* monoclinic ordered Mg0.5Cd0.5Te (Cm, No. 8): r²SCAN+rVV10 calculated Eg (direct) 1.995 eV
* rhombohedral ordered InP0.75As0.25 (R3m, No. 160), +1.12% [1-100]/[0001] shear strain: PBEsol elastic strain energy 0.278 meV/atom, τ 0.305 GPa
* VTe (Cmcm), on the lattice of VSe: r²SCAN magnetic moment 0.00 μB/atom
* ZnWO4 (C2/c): rVV10 theoretical density 6.994 g/cm^3, mean NN distance 1.867 angstrom, unit-cell parameter a 6.541 angstrom, lattice constant c 4.827 angstrom, cell angle beta (conventional cell) 132.1 °, minimum nearest-neighbour distance for W 1.798 angstrom [expt.: ZnWO4 (P2/c): density 7.87 g/cm³]
* monoclinic ordered W0.5Mo0.5Se0.75Te1.25 (Pm, No. 6): PBE+D3(BJ) ΔHf -0.29 eV/atom
* trigonal ordered ZrS1.5Se0.5 (P3m1, No. 156): GW (G0W0@LDA) calculated Eg (direct) 1.648 eV
* trigonal C2SiTa (P3m1, No. 156), (10-10) plane strained biaxially by -0.5%: SevenNet-l3i5 (machine-learned potential) elastic strain energy 0.629 meV/atom, average of the two in-plane principal stresses (tension taken as positive) -1.635 GPa
* W2S3Te (Imm2): PBE+D3(BJ) ΔHf -0.69 eV/atom
* trigonal ordered W0.25Mo0.75N (P3m1, No. 156), (0001) plane strained biaxially by -1.6%: LDA out-of-plane strain normal to (0001) 0.950 %
* hexagonal ordered W0.5Mo0.5SeTe (P-6m2, No. 187): LDA calculated energy band gap 0.39 eV
* orthorhombic ordered SnZr0.5Ti0.5O3 (Pmm2, No. 25): PBEsol (remark: doubtful) directionally averaged hole effective mass (harmonic mean) 0.471 m0
* Sb2SeTe2, sheet, +1.5% biaxial strain in its plane: PET-OMat-S (machine-learned potential) elastic strain energy 3.065 meV/atom, mean in-plane 2D stress (positive = tensile) 1.008 N/m
* rhombohedral GaInO4Zn (R3m, No. 160), (0001) plane strained biaxially by +0.8%: HSEsol calculated Eg (direct) 2.675 eV [expt.: unstrained GaInO4Zn (R-3m): band gap 3.27 eV (powder, optical gap)]
* monoclinic ordered GeSe0.5Te0.5 (Cm, No. 8): PBEsol (remark: doubtful) directionally averaged hole effective mass (harmonic mean) 0.083 m0
* tetragonal CN3Nb2Ru2 (I4/mmm, No. 139), at 10 gigapascals: PET-OMat-S (machine-learned potential) average volume per atom 10.2 Å³ per atom
* cubic AgNi2Sn (Fm-3m, No. 225), (111) plane strained biaxially by +0.8%: revPBE calculated energy band gap 0.00 eV
* MoO2, 2D sheet, under an in-plane biaxial strain of +2%: PBEsol mean NN distance 2.039 angstrom, geometric thickness (center to center of the outermost atoms) 2.406 angstrom, shortest O–neighbor distance in the first coordination shell 2.039 angstrom, maximum distance from O to its first-shell neighbors 2.039 angstrom
* Cd2TeSe (P4mm): r²SCAN+rVV10 (remark: doubtful) near-Fermi-level density of states (DOS, window half-width ≈ 0.4 eV) 0.200 states/eV per atom
* S4Se2W3, 2D sheet: HSE06@PBE calculated energy band gap 2.38 eV
* tetragonal Ca2P2Zn (I4/mmm, No. 139): PET-OMAD-S (machine-learned potential) second-order elastic constant C44 3.94 GPa, VRH Poisson's ratio 0.329
* orthorhombic IrO5W (Amm2, No. 38), (001) plane strained biaxially by -0.8%: PBE maximum distance from W to its first-shell neighbors 2.062 angstrom, out-of-plane strain normal to (001) 0.323 %
* TaWN2 (P4/mmm), on the lattice of TaNbN2: optB88-vdW near-Fermi-level density of states (DOS, window half-width ≈ 0.2 eV) 0.587 states/eV per atom
* rhombohedral CoNiSi3V (R3m, No. 160): PBEsol average volume per atom 12.9 Å³ per atom
* trigonal ordered Hg0.5Zn0.5Se0.5Te0.5 (P3m1, No. 156), (11-20) plane strained biaxially by +3%: Stillinger-Weber (force field) elastic strain energy 13.03 meV/atom, average of the two in-plane principal stresses (tension taken as positive) 2.442 GPa
* Ni2GaBi (Pmn21): SevenNet-l3i5 (machine-learned potential) average volume per atom 16.1 Å³ per atom
* cubic BaO3Ti: PBEsol electron effective mass 0.57 m0 [expt.: BaO3Ti (P4mm): electron mass 6.5 m_e]
* tetragonal ordered Cd0.5Zn0.5O (P4mm, No. 99), in the unit cell of SnZnO2: rev-vdW-DF2 near-Fermi-level density of states (DOS, window half-width ≈ 0.2 eV) 0.204 states/eV per atom, mean carrier speed at the Fermi energy 4.725 10⁵ m/s
* tetragonal InP (I4/mcm, No. 140): MACE-MPA-0 (machine-learned potential) average volume per atom 21.4 Å³ per atom [expt.: InP (F-43m): volume 25.03 Å³/atom (diffraction)]
* orthorhombic GeS (Pnma): r²SCAN+rVV10 average volume per atom 21.0 Å³ per atom [expt.: volume 20.48 Å³/atom (diffraction)]
* orthorhombic ordered Hf1.5Zr0.5N (Amm2, No. 38), (100) plane strained biaxially by -0.75%: SevenNet-l3i5 (machine-learned potential) average volume per atom 15.6 Å³ per atom
* orthorhombic MgNi4O6 (Cmcm, No. 63): PBE+U highest spin magnetic moment among all atomic sites 1.660 μ_B
* monoclinic ordered WSe1.5S0.5 (Cm, No. 8), (001) plane strained biaxially by +2.4%: HSE06@PBE calculated energy band gap 1.14 eV